half-Heusler YPdSb (F-43m) by M06 → calculated smallest valence-to-conduction band gap at the same k-point 1.971 eV
Ca3Al2Te6 (R3), -3% biaxial strain in the (0001) plane by DD-RSH-CAM → calculated smallest valence-to-conduction band gap at the same k-point 2.215 eV
trigonal F$_{6}$GaPbTl (P3) by PET-MAD-S 1.6 (machine-learned potential) → polycrystalline shear modulus in the Voigt-Reuss-Hill approximation 11.65 GPa, VRH Young's modulus 28.44 GPa, elastic constant C$_{11}$ 56.03 GPa, elastic constant C$_{12}$ 28.34 GPa, elastic constant C$_{13}$ 7.61 GPa, elastic constant C$_{33}$ 10.83 GPa
PbHgS2 (P3m1) by HSE12 (remark: doubtful) → directional harmonic mean hole mass ⟨1/m$_{h}$*⟩⁻¹ 0.807 m_0
rhombohedral Ag$_{2}$AlSr (R$\bar{3}$m) by HSE06 → calculated electronic band gap 0.00 eV
SrCu4P2 (R-3m) by PBEsol → heat of formation -0.44 eV/atom
rhombohedral AlBGa$_{3}$N$_{5}$ (R3m) by rev-vdW-DF2 → effective mass of electrons 0.26 m_0
monoclinic AgAu$_{3}$In$_{2}$Pd$_{6}$ (Cm) by PET-MAD-S 1.6 (machine-learned potential) → lowest optical-branch frequency at the BZ center (negative for an imaginary mode) 61.80 cm⁻¹
rhombohedral Ga$_{6}$InP$_{7}$ (R3m) by r2SCAN+D4 (remark: doubtful) → effective mass of electrons 0.21 m_0
BaSbAuTe3 (P21/m) by PET-OMAD-S (machine-learned potential) (remark: without LO-TO splitting) → ω$_{max}$(Γ) 147 cm⁻¹
orthorhombic CoN$_{2}$Ti$_{4}$Zn (Amm2), -1.2% equibiaxial strain in (010) by HISS → volume per atom 11.5 Å^3/atom
tetragonal AlBLi$_{2}$S$_{4}$ (I$\bar{4}$) by DD-RSH-CAM → calculated smallest valence-to-conduction band gap at the same k-point 4.825 eV
tetragonal As$_{2}$HgLi$_{2}$Mg (P$\bar{4}$m2) by WC (remark: doubtful: the gap is so narrow that the bands may be crossed or inverted) → calculated smallest valence-to-conduction band gap at the same k-point 0.017 eV
zinc-blende GaAs (F-43m), +3.6% uniaxial strain along [111] by SG4 → volume per atom 23.1 Å^3/atom [expt.: unstrained GaAs (F-43m): volume 22.59 Å³/atom (diffraction)]
tetragonal AuCaCd$_{3}$ (I4mm) by PBEsol (remark: without LO-TO splitting) → ω$_{max}$(Γ) 161 cm⁻¹
trigonal AsGa$_{2}$InSb$_{2}$ (P3m1) by HISS → calculated electronic band gap 0.00 eV
BaZnBiF (P4/nmm) by PBEsol+D3 → volume per atom 23.3 Å^3/atom
tetragonal F$_{4}$Rb$_{2}$V (I4/mmm), +1% biaxial strain in (001), no Poisson relaxation by EV93 → magnetic moment 0.00 Bohr magnetons per atom
corundum-type In$_{2}$O$_{3}$ (R$\bar{3}$c), -0.75% equibiaxial strain in (11$\bar{2}$0) by LDA → calculated electronic band gap 1.14 eV [expt.: unstrained In2O3 (corundum type, R-3c): band gap 3.0 eV (approximate)]
Ba2GaO3Cl (P4/nmm), on the lattice of Ba2ScO3Cl by r2SCAN (remark: without LO-TO splitting) → ω$_{max}$(Γ) 636 cm⁻¹
monoclinic AlGa$_{3}$S$_{2}$Se$_{4}$ (Cm) by PBEsol → volume per atom 27.1 Å^3/atom
trigonal Br$_{6}$IrLiRb$_{2}$ (P$\bar{3}$m1), -2.4% equibiaxial strain in (11$\bar{2}$0) by r2SCAN → strain energy E$_{s}$ 3.247 meV atom⁻¹, mean in-plane stress (negative in compression) -0.746 GPa
tetragonal CaCu$_{2}$S$_{4}$Si (I$\bar{4}$2m) by r2SCAN → directional harmonic mean hole mass ⟨1/m$_{h}$*⟩⁻¹ 0.846 m_0
Sr3MgIn2 (P4/mmm) by PBEsol → density of electronic states g(E) within roughly 0.2 eV on either side of the Fermi level 0.670 states/eV per atom, polycrystalline shear modulus in the Voigt-Reuss-Hill approximation 16.07 GPa, VRH Young's modulus 40.28 GPa, elastic constant C$_{11}$ 39.32 GPa, elastic constant C$_{12}$ 19.49 GPa, elastic constant C$_{13}$ 23.33 GPa